RhBr3 (rhodium bromide) (C2/m, #12), P = 1 GPa by r2SCAN+D3(BJ) (remark: without LO-TO splitting) -> top zone-centre optical mode 260 cm⁻¹
InAl3P3As (P3m1) by r2SCAN+D3(BJ) -> min. optical phonon freq. at Γ (imag. as negative) 57.67 cm⁻¹, direction-averaged optical dielectric constant 7.975, orientationally averaged refractive index in the long-wavelength limit 2.824, Δn (ne − no) 0.080
Mg2LiAlSe4 (magnesium lithium aluminum selenide) (Cm, #8) by DFT-r2SCAN -> CBM effective mass 0.28 mₑ
CdHgSe2 (cadmium mercury selenide) (Cm, #8) by HSEsol -> calculated band-gap energy 0.50 eV
LiScC (lithium scandium carbide) (F-43m, #216), uniaxial [111] strain of +1% by DFT-r2SCAN -> calculated minimum direct energy gap 1.230 eV
CdI2-type silicon(IV) sulfide (P-3m1, #164) by LDA (VWN) -> calculated minimum direct energy gap 1.834 eV
In-Ir-Ag compound In3Ir2Ag (P4/mmm, #123), in the unit cell of Cd3Ir2Ag by DFT-r2SCAN -> mean nearest-neighbour (NN) spacing 2.797 angstrom, average distance from the In site to its 14 nearest neighbors 3.000 angstrom
AlSbSiSe (P3m1, #156) by HSE06+D3(BJ) -> calculated band-gap energy 1.55 eV
P8Se3S (Cm, #8) by r2SCAN+rVV10 -> volume per atom 20.9 Å³/atom
Y6ZnGeN8 (P-42m, #111) by DFT-r2SCAN -> direction-averaged hole mass mh (harmonic mean) 1.755 mₑ
InAlP2 (indium aluminum phosphide) (P-4m2, #115), P = 1.5 GPa by DFT-HSE06 -> dilatation ΔV/V -1.797 %
BeMg3TeS3 (R3m, #160) by HSE12 -> B0 60 GPa
Zr3AlC (Pm-3m) by HISS -> νH 0.237, polycrystalline longitudinal sound velocity 7.049 km s⁻¹, aggregate shear-wave velocity VS 4.140 km s⁻¹, Debye temperature from elastic wave velocities 519.8 K
Ca-Zn compound CaZn (Pm-3m, #221) by DFT-r2SCAN -> volume per atom 24.4 Å³/atom
Mg2Rh3In (Cmmm), -2.25% uniaxial strain along [100] by PET-OMat-S (machine-learned potential) (remark: without LO-TO splitting) -> top zone-centre optical mode 303 cm⁻¹
BiNbO4 (bismuth orthoniobate) (I41/a, #88) by DFT-PBEsol (remark: doubtful: the cell is unstable against strain in DFT) -> C11 196.5 GPa, C12 136.2 GPa, C13 72.62 GPa, C33 163.2 GPa, C44 25.75 GPa
BaAuO2 (barium gold oxide) (C2/m, #12) by HSE03 -> volume per atom 23.3 Å³/atom
Sc2SnP (scandium tin phosphide) (Cmcm, #63), in the unit cell of Sc2GaP by DFT-PBEsol (remark: without LO-TO splitting) -> top zone-centre optical mode 405 cm⁻¹
Heusler FeCo2Ge, +2.4% strain along the [110] axis, no transverse cell relaxation by DFT-r2SCAN -> density of states within about 0.2 eV of the Fermi energy 0.155 states/eV per atom, Fermi velocity averaged over the Fermi surface 9.774 10⁵ m/s, spin polarisation of the electronic states near the Fermi level 99.13 %, highest spin moment of any atom 3.153 μB, E_strain 7.158 meV per atom, axial stress under uniaxial loading (tensile positive) 8.047 GPa
Mg-Y-Sc compound Mg2Y3Sc (P4/mmm, #123), uniaxial [100] strain of -3% by DFT-r2SCAN (remark: without LO-TO splitting) -> top zone-centre optical mode 228 cm⁻¹
TaGe2 (tantalum digermanide) (P6222, #180) by DFT (LDA) -> density of states within about 0.2 eV of the Fermi energy 0.382 states/eV per atom
SrAl2Te2Se2 (Pnc2, #30) by AM05 -> volume per atom 29.7 Å³/atom
GeSiCSn (R3m, #160) by DFT-HSE06 -> min. optical phonon freq. at Γ (imag. as negative) 94.95 cm⁻¹
Cu-Au compound CuAu (P-3m1, #164) by DFT (LDA) -> density of states within about 0.2 eV of the Fermi energy 0.304 states/eV per atom, Fermi velocity averaged over the Fermi surface 10.95 10⁵ m/s
CaAl2Te2Se2 (Pnc2, #30) by MACE-MPA-0+D3(BJ) (machine-learned potential) -> min. optical phonon freq. at Γ (imag. as negative) 44.34 cm⁻¹
Ni-Ru compound Ni2Ru3 (R-3m, #166) by MACE-MPA-0 (machine-learned potential) -> C44 105.8 GPa, νH 0.286, polycrystalline longitudinal sound velocity 6.178 km s⁻¹, aggregate shear-wave velocity VS 3.385 km s⁻¹, Debye temperature from elastic wave velocities 479.2 K
PbTe (lead monotelluride) (P63/mmc, #194), uniaxial [11-20] strain of -1.6% by DFT-PBEsol (remark: without LO-TO splitting) -> top zone-centre optical mode 108 cm⁻¹ [lab value: unstrained PbTe (rocksalt, Fm-3m): highest zone-centre phonon 25.81 cm⁻¹ (single crystal, 100 K, inelastic neutron scattering)]
ScGeTe3 (P-31m) by HSE06+D3(BJ) -> volume per atom 28.9 Å³/atom
SrInSn4 (C2/m) by DFT-PBEsol -> volume per atom 28.2 Å³/atom
SnGeHgO2Cl2 (Cm, #8) by DFT-PBEsol (remark: doubtful) -> volume per atom 20.1 Å³/atom
Pt2CdGa (P4/mmm) by LAK -> ΔHf -0.54 eV atom⁻¹
SrFI (P4/nmm) by DFT-r2SCAN -> volume per atom 27.7 Å³/atom